Calculated properties

Calculations on the (010) surface plane of tantalum(V) oxide (Ta₂O₅) (space group Cmmm) (slab thickness = 19.5 Å) with HSE06@PBE yield a calculated smallest direct gap of 3.873 eV. Measurements on bulk Ta2O5 (Amm2) find a band gap of 4.0 eV (powder, diffuse reflectance).
Calculations on the (100) surface plane of Rh₂Si₂Y (space group I4/mmm) (slab thickness = 6.0 Å) with DFT (PBEsol) yield a surface energy of 2.17 J/m².
With DFT (PBE), we obtain for a neutral phosphorus vacancy in LaOPZn (space group P4/nmm) ((001) biaxial strain ε = -2.4% (indexed on the ordered crystal's axes), 32 atoms per cell) a mean outward shift of the defect site's first shell of neighbours of -0.156 Å and a largest shift of a host atom of 0.158 Å.
With DFT (PBE), we obtain for silicon at the gallium position in gallium(III) phosphide (GaP) (space group P3m1) (+0.75% biaxial strain in the (0001) plane, 1/18 doping) (remark: doubtful: the moment doesn't fit the electron count, so bands are partly filled on this k-mesh) a net spin moment of the cell of 0.710 μB and a largest spin moment on one atom of 0.029 μB.
Calculations on the (100) surface plane of t-hafnium dioxide (slab thickness = 5.3 Å) with HSE06@PBE yield an electron affinity of 1.53 eV. As measured, HfO2 (phase not stated) has an electron affinity of 2.5 eV.
Calculations on Ag₆NbO₈V (space group C2) with r2SCAN meta-GGA yield a calculated band gap of 1.20 eV.
Calculations on CdMgO₄Zn₂ (space group Amm2) with DFT-LDA yield a volume of 13.0 Å³ per atom.
Calculations on Cr₂Tl (space group I4/mmm) with DFT (PBEsol) yield a density of states within about 0.4 eV of the Fermi level of 0.954 states/eV per atom.
With DFT (PBEsol), we obtain for the (111) surface plane of cubic argentous oxide (space group Pn3̄m) (slab thickness = 5.4 Å) an ionization energy of 5.39 eV.
With DFT (PBE), we obtain for a sheet of Mo3SeS5 a mean distance to the nearest neighbour of 2.426 Å, a height between the outermost atoms of 3.290 Å, a lattice constant a of 5.550 Å, a mean distance from Se to its 3 nearest neighbours of 2.543 Å and a mean distance from S to its 3 nearest neighbours of 2.412 Å.
With DFT (PBE), we obtain for the (10-10) surface of SnSiC2 (space group P63mc) (5.8 Å film) a surface energy of 1.49 J/m².
Calculations on SSeTi (space group P3̄m1) with GFN1-xTB (tight binding) (remark: doubtful: it relaxed to a cell whose proportions differ from the given one's by over 8%) yield a density of states within about 0.4 eV of the Fermi level of 0.785 states/eV per atom.
With r2SCAN meta-GGA, we obtain for the (112̄0) surface plane of CuPt-ordered GaP₀.₅As₀.₅ (slab thickness = 11.8 Å) a mean distance to the nearest neighbour of 2.366 Å, a distance between the film's outermost nuclei of 10.48 Å and a shortest distance between two atoms of 2.318 Å.
Calculations on aluminum at the boron position in cubic boron nitride (1 out of 27) with HSEsol yield a calculated widest gap near the Fermi level of 5.525 eV and a calculated gap between filled and empty levels of 5.525 eV. Experiment gives undoped BN (cubic (zincblende), F-43m) a band gap of 6.0 eV (indirect).
Calculations on W substituting for Na in NaGa4 (space group I4/mmm) (1 in 5) with DFT (PBE) yield a density of states within about 0.4 eV of the Fermi level of 0.322 states/eV per atom.
Calculations on HfTiS4 (space group P-3m1) with DFT (PBE) yield a calculated gap between filled and empty levels of 0.129 eV.